DFT results

Within DFT-PBEsol, Ca3Ag3PAs2 in P-6 (+1.2% biaxial strain in the (0001) plane) is found to have a calculated energy gap of 0.00 eV.
Ag₈KY in C2/m was studied in DFT-PBEsol, where its mean density of states in a window of roughly ±0.2 eV centred on EF equals 0.329 states/eV per atom.
CCaO₃ in Pnma ((001) plane strained biaxially by -1.6%) was studied in DFT (r2SCAN), where its harmonic mean of the directional hole effective masses equals 2.715 mₑ, its strain energy per atom equals 1.782 meV per atom and its average in-plane stress (tensile positive) equals -1.397 GPa.
RbMnAsO4 in Pnma was studied in DFT (r2SCAN), where its net magnetic moment μ equals 0.00 μB/atom.
Within PET-OMat-S (machine-learned potential), ordered Ge₀.₁₂₅Si₀.₈₇₅ in Pmm2 (P = 2 GPa) is found to have a volume per atom of 20.3 Å^3/atom.
Within RPBE, Al₃As₅Ga₃Sb in Cm is found to have a CBM effective mass of 0.08 mₑ.
C₂SiTi in P3m1 ((0001) plane strained biaxially by +1%) was studied in PET-OMat-S (machine-learned potential), where its strain energy per atom equals 2.599 meV per atom and its average in-plane stress (tensile positive) equals 3.430 GPa.
Within AM05, Cr₂MoO₉ in P3̄m1 is found to have a calculated energy gap of 0.00 eV.
BaCaO₆Ti₂ in Fm3̄m ((111) plane strained biaxially by +1.5%) was studied in PBE0, where its calculated energy gap equals 3.84 eV.
Within DFT-PBEsol, Mg₄O₈SiSn in P3m1 (uniaxial [0001] strain of +0.5%) is found to have a wavenumber of the lowest-lying optical phonon at the Brillouin zone centre (negative if imaginary) of 96.12 cm⁻¹, a one-third of the trace of the high-frequency dielectric tensor of 3.248, a long-wavelength refractive index n∞ averaged over polarisation directions of 1.802 and a double refraction (ne − no) of 0.067.
bronze-phase O₂Ti ((100) plane strained biaxially by +1.5%) was studied in MACE-MPA-0 (machine-learned potential), where its volume per atom equals 12.5 Å^3/atom. In the lab, unstrained O2Ti (P42/mnm) shows a volume of 10.41 Å³/atom (diffraction).
AsVZn in C2 was studied in DFT-PBEsol, where its mean density of states in a window of roughly ±0.2 eV centred on EF equals 0.789 states/eV per atom.
Within DFT-PBE, Al₂C₃Ta₅ in R3̄m is found to have a volume per atom of 13.8 Å^3/atom.
Gd₂N₃Ti in Immm (+2% (100) biaxial strain, out-of-plane dimension fixed) was studied in DFT-PBEsol, where its mean density of states in a window of roughly ±0.2 eV centred on EF equals 0.304 states/eV per atom, its degree of spin polarisation around EF equals -29.24 %, its highest spin magnetic moment among all atomic sites equals 6.765 μ_B, its strain energy per atom equals 13.59 meV per atom and its average in-plane stress (tensile positive) equals 8.362 GPa.
Within rev-vdW-DF2, K2Ca2Cl5Br in Cmmm (remark: doubtful) is found to have a harmonic mean of the directional hole effective masses of 1.627 mₑ.
ordered Hf₀.₅Ti₀.₅N in P4/mmm ((001) plane strained biaxially by +3%) was studied in DFT-PBEsol (remark: doubtful), where its strain energy per atom equals 34.30 meV per atom.